{"compound": "Ra2SrMoO6", "space_group": "R-3", "method": "HSE06", "calculated minimum vertical gap between the valence and conduction bands [eV]": 3.53}
{"compound": "(PH3S)(PH3Se)", "space_group": "P-1", "method": "r2SCAN+rVV10", "formation energy per atom [eV/atom]": -0.05}
{"compound": "Na4Ti11O24", "space_group": "P21/m", "method": "r2SCAN+rVV10", "modulus of rigidity [GPa]": 33, "elastic modulus [GPa]": 85}
{"compound": "MnTiO3", "space_group": "R3c", "method": "HSE06", "E_g (HSE06) [eV]": 3.15}
{"compound": "BaZrSe3", "space_group": "Cmc21", "method": "HSE06", "calculated minimum vertical gap between the valence and conduction bands [eV]": 0.12}
{"compound": "AgCuGa2Te2Se2", "space_group": "C2", "method": "r2SCAN+rVV10", "average volume per atom [A^3/atom]": 25.6}
{"compound": "ZnTe", "space_group": "Pm-3n", "method": "r2SCAN+rVV10", "ρ_calc [g/cc]": 4.53, "E_compound − E_competing phases [meV/atom]": 192, "cohesive energy E_c [eV/atom]": 2.44, "experiment": "ZnTe (F-43m): density 5.72 g/cm³, cohesive energy 104.6 kcal/mol, or 2.268 eV per atom (atomization energy per formula unit)"}
{"compound": "BaCdSnTe4", "space_group": "I-4", "method": "r²SCAN", "formation energy per atom [eV/atom]": -0.84}
{"compound": "MgZrN2", "space_group": "Fd-3m", "method": "HSE06", "calculated band gap [eV]": 1.70}
{"compound": "CaB2C2", "space_group": "I4/mcm", "method": "HSE06", "calculated band gap [eV]": 1.01}
{"compound": "VF2", "space_group": "P21212", "system": "transition: Néel", "method": "r2SCAN+U fit to orders", "mean-field Néel temperature T_N from energy mapping [K]": 174, "Curie-Weiss temperature from energy mapping [K]": -146, "experiment": "VF2 (tetragonal, P42/mnm): Curie-Weiss temperature -80 K"}
{"compound": "SrPd2AuZn2", "space_group": "Cmmm", "method": "r²SCAN", "average volume per atom [A^3/atom]": 18.8}
{"compound": "RbOH·2H2O", "space_group": "P42mc", "method": "r2SCAN+rVV10", "average volume per atom [A^3/atom]": 9.2}
{"compound": "antifluorite Li2S", "space_group": "Fm-3m", "method": "r²SCAN", "ρ_calc [g/cc]": 1.66, "E_compound − E_competing phases [meV/atom]": -789, "cohesive energy E_c [eV/atom]": 3.55, "experiment": "density 1.66 g/cm³ (given as specific gravity), cohesive energy 250.8 kcal/mol (antifluorite)"}
{"compound": "scheelite-type HfSiO4", "space_group": "I41/a", "method": "r²SCAN", "electronic dielectric constant": 4.02, "lowest zone-center optical phonon frequency [cm-1]": 152, "maximum zone-center phonon frequency with LO-TO splitting [cm-1]": 1026, "experiment": "HfSiO4 (phase not stated): electronic permittivity 3.8"}
{"compound": "NaBiMn2O6", "space_group": "R-3", "method": "r²SCAN", "ρ_calc [g/cc]": 5.53, "E_compound − E_competing phases [meV/atom]": 40, "cohesive energy E_c [eV/atom]": 4.51}
{"compound": "K2PtCl6-type K2SiH6", "system": "compare: mixture", "method": "RPBE", "GGA-RPBE energy gap [eV]": 2.20}
{"compound": "TiFeAs", "space_group": "P4/nmm", "system": "no spin", "method": "r2SCAN+rVV10", "average volume per atom [A^3/atom]": 13.6}
{"compound": "Cs2PbFe(CN)6", "space_group": "Fm-3m", "method": "r2SCAN+rVV10", "average volume per atom [A^3/atom]": 22.0}
{"compound": "ordered Cs0.5Rb0.5Au", "space_group": "Amm2", "method": "HSE06", "calculated band gap [eV]": 0.30}
{"compound": "rhombohedral LaOF", "space_group": "R-3m", "method": "HSE06+D3", "formation energy per atom [eV/atom]": -4.06, "experiment": "formation enthalpy -1211 kJ/mol, or -4.184 eV/atom (powder, 298 K, oxide melt drop solution calorimetry)"}
{"compound": "RbPbBr3", "space_group": "R-3", "method": "r2SCAN+rVV10", "ρ_calc [g/cc]": 4.41, "E_compound − E_competing phases [meV/atom]": 52, "cohesive energy E_c [eV/atom]": 3.08}
{"compound": "Li2HfF6", "space_group": "P-31m", "method": "r2SCAN0", "magnetic moment [Bohr magnetons per atom]": 0.00}
{"compound": "Ni3H", "space_group": "P6322", "method": "r²SCAN", "magnetic moment [Bohr magnetons per atom]": 0.41}